We ran r2SCAN on As4 K4 Mg3 Zn1 (P$\bar{4}$2m) and found that its magnetic moment per atom is 0.0 μB per atom.
When Cs2 In2 S3 Te1 (Cm) is calculated with r2SCAN+rVV10, the ΔE$_{f}$ is -1.1 eV atom⁻¹.
We ran r2SCAN on Cd3 Cu6 Sb4 Se12 (R3) and found that its mass density is 5.73 g cm⁻³, its formation energy with respect to competing phases is 16 meV atom⁻¹ and its crystal binding energy relative to isolated atoms is 3.03 eV atom⁻¹.
When Pd3 Pt1 Zn4 (I4/mmm) is calculated with r2SCAN, the mass density is 11.53 g cm⁻³, the formation energy with respect to competing phases is -1 meV atom⁻¹, the crystal binding energy relative to isolated atoms is 3.60 eV atom⁻¹ and the DOS at E$_{F}$ is 0.19 per eV per atom.
We ran phonons alone in r2SCAN, at 300 K on Ga1 Li1 Ni1 Sc1 (F$\bar{4}$3m) (spin-orbit: if heavy) and found that its phonon-limited electrical resistivity at room temperature is 44.12 micro-ohm cm and its electron MFP at room temperature (r²SCAN, incl. SOC correction if any) is 2.7 nm.
We ran r2SCAN on Al1 B6 Cr6 Si2 (Cmmm) (spin-orbit: if heavy) and found that its r2SCAN electron-phonon resistivity at room temperature in the lowest-resistivity direction, including any SOC correction is 7.73 micro-ohm cm, its resistivity anisotropy ρ$_{max}$/ρ$_{min}$ (r2SCAN, with any spin-orbit correction) is 4.99, its phonon contribution to the resistivity at 77 K from Ziman's formula with the r2SCAN functional and any spin-orbit coupling (SOC) correction is 0.74 micro-ohm cm, its (1/ρ)(dρ/dT) of the phonon-limited resistivity at room temperature in r2SCAN with any SOC correction is 0.493 % per K, its r2SCAN Drude scattering time τ of electrons at room temperature, including any SOC correction is 39.7 fs and its unscreened free-carrier plasma energy (r2SCAN meta-GGA, any SOC correction included) is 2.75 eV.
When lanthanum disilicide (P6/mmm) is calculated with phonons alone in r2SCAN, at 300 K, the electronic mean free path ℓ at room temperature calculated with r²SCAN is 3.2 nm.
When Na6LiSc14As7S14 (R-3) (start: r²SCAN, carriers: electrons) is calculated with G0W0 from r2SCAN, with spin-orbit coupling where it matters, averaged at 300 K, over all directions, the mean G₀W₀ electron effective mass is 0.52 m0.
We ran rev-vdW-DF2 on Te5 Ti1 (Cmcm) and found that its ΔE$_{f}$ is -0.3 eV atom⁻¹.
We ran r2SCAN+rVV10 on Be7 Cd2 Te10 Zn1 (P$\bar{4}$m2) and found that its mean atomic volume is 25 Å^3/atom.
Measurements on Sb2Te3 (rhombohedral tetradymite-type, R-3m) find a band gap of 0.26 eV (4.2 K, tunnelling spectroscopy). We ran r2SCAN+rVV10 on antimony telluride (Pnma) and found that its calculated electronic band gap is 0.6 eV.
We ran r2SCAN+U on Ba1 Cs4 K1 Ni6 O12 (P$\bar{1}$) and found that its formation energy with respect to competing phases is 42 meV atom⁻¹.
We ran an optimally tuned hybrid (PBE-based, with a spin-orbit correction) on Al2 As4 Si1 Zn1 (I$\bar{4}$) and found that its excess of the minimum direct energy gap over E$_{g}$ as predicted by the optimally tuned hybrid is 0.00 eV.
We ran r2SCANh on K1 Li1 Sn2 Te3 (P6$_{3}$mc) (remark: without LO-TO splitting) and found that its ω$_{max}$(Γ) is 347 cm⁻¹.
We ran r2SCAN on As9 Si13 (P2/m) (temperature: 300) and found that its Γ$_{4ph}$/Γ$_{total}$ of heat-carrying phonons at room temperature (r2SCAN, BTE) is 8.2 % and its MFP below which phonons contribute 50% of κ$_{lat}$ at room temperature (r²SCAN, BTE) is 228.7 nm.
We ran r2SCAN+DMFT at 600 K with a fixed double counting, paramagnetic, with an assumed rate for phonons on As1 Cu3 Mg2 Mn1 Sb2 (Imm2) (double counting: fixed, bands: r2scan, kelvin: 600) and found that its dc resistivity ρ at T = 600 K (DMFT) is 356 micro-ohm cm.